Compound & Space group & Case & Method & Remark & Result & lab value \\
\hline
stannite-type Cu₂CdSnTe₄ & - & (0 0 1)-oriented surface, top layer half a layer of Cu, then 2 Te, from the bulk band edges & r2SCAN+rVV10 & - & EA 4.5 eV & - \\
monoclinic MnGa₂F₆ & C2/c & (0 1 0)-oriented surface, top layer 2 F, then 2 F, from the bulk band edges & HSE & - & EA 3.9 eV & - \\
triclinic Ga₇AlO₁₂ & P1̄ & substitutional Si impurity at the Al site, in the growth that favours it most & r2SCAN with HSE06 band edges & - & formation energy at the VBM for charge state +1 -2.30 eV; formation energy at the VBM for charge state 0 2.04 eV & - \\
orthorhombic K₆ZnBi₅ & Pmmn & (0 1 1)-oriented surface, top layer KBi, then K & r2SCAN+rVV10 & - & outward relaxation of surface Bi atoms relative to the slab center -0.11 Å; outward relaxation of surface K atoms relative to the slab center 0.27 Å & - \\
AgCuAl2O4 & P-6m2 & F on O's site, site 2g at 0 0 0.18 & HSE & further charges may be stable & (+/0) level relative to the valence band maximum 1.71 eV; donor ionization energy (+/0) 0.63 eV & - \\
tetragonal barium yttrium tantalate & - & substitutional La impurity at the Ba site & r2SCAN with HSE06 band edges & further charges may be stable & number of unpaired electrons in the +1 charge state 0.00; number of unpaired electrons in the 0 charge state 1 & - \\
CsOH·2H2O & Pca21 & (110) surface, ending in 2 H (out of OH2) over O2H2 (out of O2H4), half a plane of H, 2 H (out of O2H4), O (out of OH2) and OH & r²SCAN & - & filled surface-state level above Ev 0.38 eV; energy of the lowest unoccupied surface state below the CBM 0.26 eV; isotropic surface stress f (tensile positive) 0.3 N/m & - \\
ordered zinc-blende SiGe & - & migration of the Ag interstitial, q = +1 & r²SCAN & - & migration energy for three-dimensional diffusion 0.40 eV & - \\
HfZrO4 & Pc & Sr on Hf's site next to interstitial H, an ordered alloy & HSE & the host may rearrange around Sr_Hf–H_i(+1) & net spin magnetic moment ms at defect charge +1 0 μB & - \\
CuAu-ordered Ga2AsP & P-4m2 & P on Ga's site, in the growth that favours it most & r2SCAN with HSE06 band edges & - & defect formation enthalpy with the Fermi energy at midgap 2.14 eV & - \\
monoclinic nickel phosphorus trisulfide & C2/m & (0 0 1)-oriented surface, top layer 3 S, then P & r2SCAN+rVV10 & - & outward relaxation of surface S atoms relative to the slab center 0.01 Å & - \\
Ba2O & P4/nmm & (100) surface, ending in Ba2O over Ba2O & r2SCAN+rVV10 & - & electron work function 2.2 eV & - \\
γ-copper molybdate & - & (0 1 0)-oriented surface, top layer O, then MoO, Cu, O, O and O & r²SCAN & - & outward relaxation of surface O atoms relative to the slab center 0.21 Å & - \\
tetragonal Zn₂TeSe & I4̄2d & substitutional N impurity at the Se site, in the growth that favours it most & r2SCAN+rVV10 with HSE06 band edges & - & formation energy at the VBM for charge state 0 2.44 eV; formation energy at the VBM for charge state -1 2.50 eV & - \\
Mn2VGe & Fm-3m & (110) surface, ending in Mn2VGe over Mn2VGe & r²SCAN & - & on-site magnetic moment μ of the outermost Mn atoms 3.82 μB; on-site magnetic moment μ of the outermost V atoms 2.20 μB & - \\
tetragonal AGGS & I4̄ & substitutional Sb impurity at the Ge site & r2SCAN with HSE06 band edges & - & (+/0) level relative to the valence band maximum 1.41 eV; donor ionization energy (+/0) 1.66 eV; acceptor ionization energy (0/-) 1.66 eV; (0/-) level's depth below the conduction band minimum 1.42 eV & - \\
rhombohedral Fe₄CoGa₂ & R3̄m & Fe_Ga + Ga_Fe antisite pair, charge: 0 & r²SCAN & - & E_f (close antisite pair) -0.17 eV & - \\
B1 zirconium nitride & - & - & r²SCAN & - & E_form -1.9 eV atom⁻¹ & formation enthalpy -365.3 kJ/mol (298 K, NIST-JANAF thermochemical tables) \\
orthorhombic zirconium disilicide & Cmcm & dilute-limit Pt incorporation & r²SCAN & it replaces Si & heat of solution ΔH_sol at the solubility limit 0.87 eV; solute relaxation volume 1.7 Å³ per solute atom & - \\
hexagonal Eu₄OBr₆ & P6₃mc & (101̄0)-oriented surface, top layer Br, then 2 Br & r2SCAN+rVV10 & - & calculated band gap at the surface 1.11 eV & - \\
CuC2S2O6F6 & P-1 & (100) surface, ending in CS over OF, from the bulk band edges & HSE & - & IP 8.3 eV & - \\
high-temperature germanium diselenide & - & substitutional As impurity at the Ge site, site 4e at 0.16 0.5 0.3 & r2SCAN+rVV10 with HSE06 band edges & - & (+/0) level relative to the valence band maximum 0.96 eV; donor ionization energy (+/0) 1.47 eV; acceptor ionization energy (0/-) 1.45 eV; (0/-) level's depth below the conduction band minimum 0.99 eV & - \\
Ag2GeS3 & Cmc21 & Sb on Ge's site, in the growth that favours it most & r2SCAN with HSE06 band edges & - & defect formation enthalpy with the Fermi energy at midgap 0.74 eV & - \\
SmMoO4F & P21/c & (001) surface, ending in O over F (out of OF), O (out of OF) and Mo & r²SCAN & - & outward relaxation of surface O atoms relative to the slab center 0.05 Å & - \\